PBEsol gives bcc Cu (under 2 GPa pressure) a volume of 11.3 Å³ per atom. Experiment gives Cu (Fm-3m) at ambient pressure a volume of 11.81 Å³/atom (diffraction).
PBEsol gives cubic MoCd6 in Fm-3m a net magnetic moment of 0.02 μB per atom.
r²SCAN gives Ga2Se2Te in I41md (-0.5% biaxial strain in the (100) plane) a volume of 28.9 Å³ per atom. As measured, unstrained Ga2Se2Te (I41md) has a volume of 28.26 Å³/atom (diffraction).
HSE06 gives Fe4ZnGa3 in R-3m a volume of 13.6 Å³ per atom.
mBEEF predicts that monoclinic K2PbSnGeTe4 in Cm (remark: doubtful: it includes the strain energy of another functional's geometry) has a formation energy of -0.59 eV per atom.
HSE03 gives tetragonal Co3Al in P4/mmm a density of states within about 0.2 eV of the Fermi level of 0.283 states/eV per atom, a spin polarisation near the Fermi level of -7.95 % and a largest spin moment on one atom of 2.241 μB.
LDA gives rhombohedral SrB2PbO6 in R-3 a calculated band gap of 2.04 eV.
PBEsol predicts that hexagonal PuCl3 in P63/mmc (remark: doubtful) has a largest spin moment on one atom of 4.771 μB.
r²SCAN gives monoclinic Rh3ReAs4 in Pm a density of states within about 0.2 eV of the Fermi level of 0.508 states/eV per atom.
r²SCAN predicts that trigonal Ca6IrO in P-31m has a calculated band gap of 0.00 eV.
PBE0@PBE gives hexagonal La2O3 in P-3m1 (+1% biaxial strain in the (11-20) plane) a calculated smallest direct gap of 6.547 eV. Measurements on La2O3 (C-form, Ia-3) find an optical gap of 5.6 eV (film, onset of strong absorption, UV absorption edge).
HSE06 gives tetragonal TaMnAl2 in P4/mmm (keeping the VMnAl2 lattice) (remark: doubtful) a shear modulus (Hill average) of 94.32 GPa, a Young's modulus (Hill average) of 238.2 GPa, an elastic constant C11 of 408.4 GPa, an elastic constant C12 of 35.32 GPa, an elastic constant C13 of 98.61 GPa and an elastic constant C33 of 244.4 GPa.
B1WC gives Mg2OS in Pmmn a calculated band gap of 4.33 eV.
HISS+SOC predicts that cubic BaCaTaNbO6 in F-43m (+2% [001] uniaxial strain) has a density of states within about 0.2 eV of the Fermi level of 0.229 states/eV per atom, an energy relative to the unstrained cell of 4.570 meV/atom and a uniaxial stress, positive in tension of 5.735 GPa.
MACE-MPA-0 (machine-learned potential) predicts that Yb6TaO12 in R-3 (remark: doubtful: this method may have relaxed the cell to another structure than the given one) has a shear modulus (Hill average) of 31.44 GPa, a Young's modulus (Hill average) of 83.49 GPa, an elastic constant C11 of 147.8 GPa, an elastic constant C12 of 74.78 GPa, an elastic constant C13 of 47.52 GPa and an elastic constant C33 of 109.4 GPa.
PBEsol+DMFT gives cubic KRuO3 in Pm-3m a largest lasting moment of a d shell in the paramagnet of 0.707 μB, a largest instantaneous moment of a d shell of 1.790 μB and a mass enhancement of the quasiparticles of 1.576.
r2SCAN+D3(BJ) gives tetragonal AgCu3Zn4 in P4/mmm (+0.75% [001] uniaxial strain) a density of states within about 0.2 eV of the Fermi level of 0.233 states/eV per atom.
PBEsol gives monoclinic Cr2TiNbN4 in P2/m (120° magnetic spiral) a calculated band gap of 0.00 eV.
WC predicts that monoclinic Ba2SrPbTe4 in P2/m has a calculated smallest direct gap of 1.744 eV.
PBEsol predicts that monoclinic YSc2Al3N6 in Cm has a mean electron effective mass of 0.33 electron masses.
MACE-MPA-0 (machine-learned potential) predicts that cubic TaC ((001) biaxial strain, ε = -1.6%) (remark: without LO-TO splitting) has a highest zone-center phonon frequency of 510 cm⁻¹.
r²SCAN predicts that tetragonal TiMo2Al2 in P4/mbm ((110) biaxial strain, ε = -2.4%) has a strain normal to the (110) plane of 1.495 %.
PBEsol+DMFT gives cubic Ti6Cd2C in Fm-3m a largest lasting moment of a d shell in the paramagnet of 0.313 μB, a largest instantaneous moment of a d shell of 1.685 μB and a mass enhancement of the quasiparticles of 1.299.
r²SCAN gives orthorhombic Al3Co in Immm a volume of 15.1 Å³ per atom.
optPBE-vdW predicts that orthorhombic Mg3Be2Se2Te3 in Imm2 (remark: doubtful) has a hole mass (harmonic mean over directions) of 0.726 m_e.
MACE-MPA-0 (machine-learned potential) predicts that La2CoIr3B4C2 in P42/nnm has a transverse speed of sound in a polycrystal of 2.533 km/s and an elastic Debye temperature of 361.4 K.
HSE06 gives tetragonal MgCoSn in P4/nmm (keeping the MgCoGe lattice) a calculated band gap of 0.00 eV.
PBEsol predicts that tetragonal Gd3AlO in P-4m2 (under 1.5 GPa pressure) has a lattice constant a of 4.699 Å, a lattice constant c of 4.702 Å, a density of 8.234 g/cm³, a mean distance to the nearest neighbour of 2.544 Å, a shortest distance from Al to its first shell of neighbours of 3.319 Å and a longest distance from Al to its first shell of neighbours of 3.328 Å.
PBEsol predicts that ZnWO4 in P2/c has a mean electron effective mass of 1.37 electron masses.
HSE06 predicts that monoclinic VPt2S3Se3 in Cm has a largest spin moment on one atom of 1.272 μB.
HSE06 predicts that tetragonal TaV2Mo3 in I4/mmm has a calculated band gap of 0.00 eV.
SOGGA gives tetragonal GeS2 in I-42d an elastic constant C33 of 41.38 GPa, an elastic constant C44 of 26.93 GPa, a Poisson's ratio (Hill average) of 0.229, a longitudinal speed of sound in a polycrystal of 3.531 km/s, a transverse speed of sound in a polycrystal of 2.093 km/s and an elastic Debye temperature of 243.0 K. When GeS2 (amorphous) is measured, the Debye temperature is 170 K (low-temperature limit).